DFT results

| compound | space group | case | functional | remark | result | measured |
|---|---|---|---|---|---|---|
| Mn3FeGe4 | R3 | - | MACE-MPA-0 (machine-learned potential) | - | volume 13.4 Å³/atom | - |
| hcp Ag | - | - | revPBE+D3(BJ) | without LO-TO splitting | highest zone-center phonon 198 cm-1 | - |
| InGaAsSb | Pmm2 | - | rSCAN | doubtful: it includes the strain energy of another functional's geometry | formation energy -0.27 eV/atom | - |
| PtCuAl | F-43m | - | PET-OMat-S (machine-learned potential) | without LO-TO splitting | highest zone-center phonon 254 cm-1 | - |
| orthorhombic GeS | - | -2% uniaxial strain parallel to [001] | rev-vdW-DF2 | doubtful: the k-points may have missed a band edge, or a crossing of bands | hole mass (harmonic mean over directions) 0.441 m_e | unstrained GeS (orthorhombic layered, Pnma): hole mass = 2.44 m_e (along c, 77 K, ARPES) |
| GaVS4 | Cmcm | under biaxial strain of -1.6% in the (001) plane | DFT-PBEsol | - | volume 19.7 Å³/atom | - |
| NbVGa6 | C2/m | - | DFT-PBEsol | - | density of states within about 0.2 eV of the Fermi level 0.226 states/eV per atom | - |
| TiSnS3Te | P3m1 | - | PBE+D3(BJ) | doubtful | density of states within about 0.2 eV of the Fermi level 0.195 states/eV per atom | - |
| Mn2Co3Ni3 | P-4m2 | -1% uniaxial strain parallel to [001] | MACE-MPA-0 (machine-learned potential) | - | energy relative to the unstrained cell 0.608 meV/atom; uniaxial stress, positive in tension -1.666 GPa | - |
| R8 Si | - | - | DFT-PBE | - | density 2.562 g/cm³; mean distance to the nearest neighbour 2.367 Å; lattice constant a 9.439 Å; lattice constant c 5.661 Å; shortest distance from Si to another atom 2.363 Å | Si (phase not stated): density = 2.33 g/cm³ (p+ diffused layer) |
| K2NiAs2 | Cmcm | +2.4% biaxial strain in the (100) plane | HSEsol | - | calculated smallest direct gap 1.622 eV | - |
| NaLi5Sb2 | P3m1 | - | AM05 | - | calculated smallest direct gap 1.359 eV | - |
| LaTe3 | Cmcm | -1% uniaxial strain along [010] | PBE+D3(BJ) | - | density of states within about 0.2 eV of the Fermi level 0.258 states/eV per atom; energy relative to the unstrained cell 0.586 meV/atom; uniaxial stress, positive in tension -0.565 GPa | - |
| Ni2AgInSb | P3m1 | - | MACE-MPA-0 (machine-learned potential) | - | elastic constant C44 40.08 GPa; Poisson's ratio (Hill average) 0.309; longitudinal speed of sound in a polycrystal 4.054 km/s; transverse speed of sound in a polycrystal 2.133 km/s; elastic Debye temperature 273.3 K | - |
| ordered Mg0.5Hg0.5Se | P3m1 | -1.5% uniaxial strain parallel to [1-100] | DFT-PBEsol | without LO-TO splitting | highest zone-center phonon 273 cm-1 | - |
| RuRh2Ni3Al6 | Pmm2 | - | DFT-r2SCAN | doubtful: it includes the strain energy of another functional's geometry | formation energy -0.83 eV/atom | - |
| Li2MnF6 | P-31c | +3% uniaxial strain parallel to [0001] | DFT-PBE | - | largest spin moment on one atom 2.720 μB; energy relative to the unstrained cell 1.012 meV/atom; uniaxial stress, positive in tension 1.582 GPa | - |
| SrSc2NbO6 | Pmc2_1 | - | DFT-PBEsol | - | density of states within about 0.4 eV of the Fermi level 0.176 states/eV per atom | - |
| In2AlAs3 | Cc | - | HSE06@PBE | - | calculated band gap 0.78 eV | - |
| GaBiO4 | P3_121 | - | SevenNet-l3i5 (machine-learned potential) | - | volume 17.1 Å³/atom | - |
| CuCrHfSe4 | P2/m | - | DFT-HSE06 | - | largest spin moment on one atom 3.113 μB | - |
| TaRe2Mo2P5 | Amm2 | under 2.5 GPa pressure | DFT-PBE | - | lattice constant a 3.171 Å; lattice constant b 3.255 Å; lattice constant c 28.16 Å; density 10.29 g/cm³; mean distance to the nearest neighbour 2.451 Å; shortest distance from Ta to its first shell of neighbours 2.488 Å | - |
| Ta2Nb2TeSe7 | - | two-dimensional (2D) nanosheet | DFT-PBEsol | doubtful | work function 4.88 eV | - |
| FeCoNi | I4mm | under biaxial strain of +2% in the (100) plane | DFT-PBE | - | calculated band gap 0.00 eV | - |